Calculated properties

| formula | symmetry | system | functional | remark | result | experimental value |
|---|---|---|---|---|---|---|
| Li2SrNb2O7 | I4/mmm | - | PBE | - | lattice parameter a 3.978 Å; unit-cell parameter c 18.32 Å; mass per unit volume 4.573 g/cm^3; mean distance to the closest neighbouring atom 2.045 Å | a = 3.958, c = 18.011 Å (diffraction) |
| InGaSc₂N₄ | R3m | ε_biax = +3% in the (0001) plane | PBE | - | cell volume per atom 14.9 Å^3/atom | - |
| Li₂CdPb | Fm3̄m | - | LDA | - | bulk modulus B 46 GPa | - |
| Pt₂CuAl₅ | Pm | ε_biax = -1.5% in the (010) plane | PET-OMAD-S (machine-learned potential) | doubtful: it relaxed to a cell whose proportions differ from the given one's by over 8% | cell volume per atom 14.4 Å^3/atom | - |
| PbSnS2 | R-3m | - | PET-OMat-S (machine-learned potential) | - | E_f -0.49 eV per atom | - |
| NiAs-type RhBi | - | - | PET-OMat-S (machine-learned potential) | - | lowest optical phonon frequency at Γ (imaginary shown as negative) 95.36 cm-1 | - |
| FeAsCl | Pmn21 | at 2.5 GPa | r2SCAN | - | theoretical bandgap energy 0.73 eV | - |
| InGaSb2 | P3m1 | at 6 GPa | PBEsol | - | cell volume per atom 28.5 Å^3/atom | - |
| alpha-aluminium | - | ε_biax = +1% in the (001) plane | PBE | - | theoretical bandgap energy 0.00 eV | unstrained Al (Fm-3m): band gap 0 eV (a metal, no gap) |
| TiMoN₂ | P6̄m2 | same cell size and shape as HfMoN₂ | PBEsol | - | lowest optical phonon frequency at Γ (imaginary shown as negative) 106.6 cm-1 | - |
| ZrSnS₄ | I4̄ | - | PBEsol | - | cell volume per atom 27.6 Å^3/atom | - |
| L10 PtMn | - | - | r2SCAN | - | DOS near EF (about ±0.4 eV) 0.335 states/eV per atom; largest local magnetic moment (spin contribution) 4.027 Bohr magnetons | ordered moment 4.3 μB (tetragonal, for Mn, 290 K) |